Computed values

With Stillinger-Weber (force field), we obtain for Cd5S2Se2Te (I-4m2) a cell volume per atom of 28 Å3/atom.
Calculations on RuPdNi2Ge4 (Pm) (+0.75% biaxial strain in the (100) plane) with DFT-PBE yield a cell volume per atom of 15 Å3/atom.
With PET-OMat-S (machine-learned potential), we obtain for YPt2Sb2 (I4/mmm) a heat of formation of -0.6 eV per atom.
With DFT-r2SCAN, we obtain for LiPdGa2 (Fm-3m) (at 5 GPa) a B0 of 121 GPa.
Calculations on ErFe8Al4 (I4/mmm) with DFT-PBE yield a cell volume per atom of 14 Å3/atom.
With DFT (LDA), we obtain for an ultrathin sheet of BSb (remark: without LO-TO splitting) a top zone-centre optical mode of 731 cm^-1.
With GFN1-xTB (tight binding), we obtain for Al4NPAs2 (P-42m) a cell volume per atom of 19 Å3/atom.
Calculations on AlB6N7 (Fmm2) (at 4 GPa) with GFN1-xTB (tight binding) yield an average electron effective mass of 0.76 m0.
With GFN1-xTB (tight binding), we obtain for 3R-MoS2 (R3m) (+0.75% biaxial strain in the (0001) plane) (remark: doubtful: it relaxed to a cell whose proportions differ from the given one's by over 8%) an elastic strain energy of 1.186 meV/atom and an avg. in-plane stress (+ = tension) of 1.395 GPa.
With DFT-PBEsol, we obtain for La2InAl2Sb (Imm2) (-2% biaxial strain in the (001) plane) a cell volume per atom of 26 Å3/atom.
Calculations on AuNiF3 (R-3) with PBE+U yield a cell volume per atom of 14 Å3/atom.
With SCAN, we obtain for C54 TiGe2 (Fddd) (remark: doubtful: it includes the strain energy of another functional's geometry) a heat of formation of -0.5 eV per atom.
Calculations on Ti3Mo4 (C2/m) with DFT-PBEsol (remark: doubtful: it includes the strain energy of another functional's geometry) yield a heat of formation of -0.1 eV per atom.
With DFT-PBE, we obtain for B1 TaC a cell length a of 4.478 angstrom, a crystallographic density Dx of 14.27 g/cm3, an average nearest-neighbor distance of 2.239 angstrom, a shortest center-to-vertex distance in the C coordination polyhedron of 2.239 angstrom and a longest C–X distance (X = first-shell neighbor) of 2.239 angstrom. Experimentally, it has a = 4.456 Å and a density of 14.48 g/cm³ (fcc).
Calculations on In2GaBi3 (Imm2) with PET-MAD-S 1.6 (machine-learned potential) yield a B0 of 35 GPa.
With DFT-PBE, we obtain for Ta2NbN3 (P-6) (-2.25% biaxial strain in the (10-10) plane, other dimensions held) a calculated E_gap of 0.0 eV.
Calculations on LaYHf2O7 (Imma) (-1% biaxial strain in the (100) plane) with SevenNet-l3i5 (machine-learned potential) yield an elastic strain energy of 2.792 meV/atom and an avg. in-plane stress (+ = tension) of -3.243 GPa.
With revPBE, we obtain for an ultrathin sheet of ZrPtS4 (+1.6% uniaxial strain along a shortest lattice vector) a CBM depth below vacuum of 5.2 eV.
Calculations on cubic SrHfO3 (Pm-3m) with vdW-DF-C09 yield a cell volume per atom of 14 Å3/atom.
With AM05, we obtain for Hf4Cr3N7 (C2/m) a D(E) averaged from about 0.4 eV below to about 0.4 eV above EF of 0.342 states/eV per atom, a DOS spin polarization near EF of -3.79 % and a largest atomic spin magnetic moment of 2.215 Bohr magnetons.
Calculations on K2LiVS4 (Fddd) with DFT-PBEsol yield an average electron effective mass of 1.59 m0.
With PET-OMat-S (machine-learned potential), we obtain for SrZrO3 (P4mm) a cell volume per atom of 15 Å3/atom. As measured, SrZrO3 (Pnma) has a volume of 13.79 Å³/atom (diffraction).
With PBE+D3(BJ), we obtain for CdHgBr4 (P-4m2) a cell volume per atom of 33 Å3/atom.
With HSE06@PBE, we obtain for CuPt-ordered Ga2PAs (R3m) (+1.5% biaxial strain in the (11-20) plane, other dimensions held) a calculated E_gap of 1.5 eV. When unstrained Ga2PAs (alloy, F-43m) is measured, the band gap is 2.0 eV (300 K).
With DFT (LDA), we obtain for ScAlN2 (R-3m) (+2% biaxial strain in the (0001) plane) (remark: doubtful) an elastic strain energy of 13.21 meV/atom.
Calculations on Cd3NiO4 (I4mm) with rVV10 yield a crystallographic density Dx of 7.390 g/cm3, an average nearest-neighbor distance of 2.061 angstrom, a cell length a of 5.711 angstrom, a c-axis lattice parameter of 6.338 angstrom and an average distance from the Ni site to its 4 nearest neighbors of 1.878 angstrom.
With DFT-PBEsol, we obtain for hexagonal Laves phase TiFe2 (remark: doubtful) a D(E) averaged from about 0.4 eV below to about 0.4 eV above EF of 1.119 states/eV per atom, a DOS spin polarization near EF of -6.53 % and a largest atomic spin magnetic moment of 1.723 Bohr magnetons. In experiments on it, the ordered moment is 1.4 μB (for Fe, the largest, on the 6h site, at 4 K).
Calculations on wurtzite CuI (P63mc) (+1.6% uniaxial strain along [0001], other dimensions held) with MACE-MPA-0+D3(BJ) (machine-learned potential) yield an elastic strain energy of 1.539 meV/atom and a uniaxial normal stress (compression negative) of 1.141 GPa.
Calculations on CuSnO2 (P4mm) (-3% uniaxial strain along [100]) with PW91 yield a D(E) averaged from about 0.2 eV below to about 0.2 eV above EF of 0.398 states/eV per atom and a ⟨vF⟩ of 3.566 10⁵ m/s.
Calculations on HfMoWTiO8 (Pm) with AM05 yield a heat of formation of -2.5 eV per atom.
Calculations on ScSbO4 (Cmmm) (+1.8% shear strain between [001] and [010]) with DFT-PBE yield a lowest optical-branch frequency at the BZ center (negative for an imaginary mode) of 119.9 cm^-1 and a one-third of the trace of the high-frequency dielectric tensor of 4.575.
With DFT-PBEsol, we obtain for TaW2Mo (P2/m) (+1% uniaxial strain along [010]) a D(E) averaged from about 0.2 eV below to about 0.2 eV above EF of 0.378 states/eV per atom, a ⟨vF⟩ of 7.716 10⁵ m/s, an elastic strain energy of 1.338 meV/atom and a uniaxial normal stress (compression negative) of 3.081 GPa.